According to PBEsol, CaCrOSe (Pmn21) has a cell volume per atom of 17.8 Å³/atom. According to PBEsol+D3(BJ), Be2SSe (P-4m2) (+0.8% uniaxial strain along [110]) has a cell volume per atom of 15.2 Å³/atom. At the PBEsol+D3(BJ) level, zinc-blende cadmium sulfide (F-43m) shows a cell volume per atom of 24.2 Å³/atom. Measurements on CdS (F-43m) find a volume of 24.81 Å³/atom (diffraction). According to PET-OMat-S+D3(BJ) (machine-learned potential), beta-cristobalite SiO2 (I-42d) (+3% uniaxial strain along [100]) has a cell volume per atom of 15.2 Å³/atom. In the lab, unstrained SiO2 (P3121) shows a volume of 12.58 Å³/atom (diffraction). According to PBEsol, ordered AlP0.4As0.4Sb0.2 (R3m) (at 3 GPa) has a cell volume per atom of 22.1 Å³/atom. At the HSE06 level, CsNa2Bi (Pmmn) (at 3 GPa) shows a cell volume per atom of 30.3 Å³/atom. At the rVV10 level, WZrS2Se2 (P3m1) shows a cell volume per atom of 22.0 Å³/atom. At the vdW-DF-cx level, PbGe9 (I-4m2) shows a cell volume per atom of 25.3 Å³/atom. At the r²SCAN+D3(BJ)-ATM level, MgZn2Te3 (Imm2) shows a cell volume per atom of 29.8 Å³/atom. According to HSE06, tin dioxide (P1) has a cell volume per atom of 27.8 Å³/atom. Experiment gives SnO2 (P42/mnm) a volume of 11.92 Å³/atom (diffraction). At the PET-OMat-S (machine-learned potential) level, Nb3Ru4Mo (P4/mmm) shows a cell volume per atom of 15.9 Å³/atom. At the r2SCAN level, BaLaI5 (C2/c) shows a cell volume per atom of 41.1 Å³/atom. At the vdW-DF-C09 level, AlB3N4 (Cm) (+0.8% uniaxial strain along [100]) shows a cell volume per atom of 8.6 Å³/atom. At the PBEsol level, ordered Sn2.5Ge0.5C2 (Cm) shows a cell volume per atom of 17.9 Å³/atom. According to N12, InGa5As3Sb3 (P3m1) (+0.8% biaxial strain in the (0001) plane) has a cell volume per atom of 26.8 Å³/atom. At the HISS level, Ru3Co2Al5 (P4/mmm) shows a cell volume per atom of 12.3 Å³/atom. At the HSE06 level, LuTiSi (P4/nmm) shows a cell volume per atom of 19.5 Å³/atom. At the PET-OMat-S (machine-learned potential) level, Al2B3N5 (R3m) (at 5 GPa) shows a cell volume per atom of 7.6 Å³/atom. At the HSE06 level, BaAu2ZnIn (F222) shows a cell volume per atom of 25.1 Å³/atom. At the r2SCAN level, CaMgAu2Sn (F222) shows a cell volume per atom of 23.0 Å³/atom. At the PBEsol level, Cu6SnWSe4S4 (Imm2) shows a cell volume per atom of 20.5 Å³/atom. According to PBEsol, ordered Cd0.5Hg0.5S0.5Te0.5 (Cm) has a cell volume per atom of 29.4 Å³/atom. According to TM, ordered Cd0.75Hg0.25F2 (Pm) has a cell volume per atom of 12.2 Å³/atom. At the LDA level, Zr2Fe2Al (Immm) shows a cell volume per atom of 15.4 Å³/atom.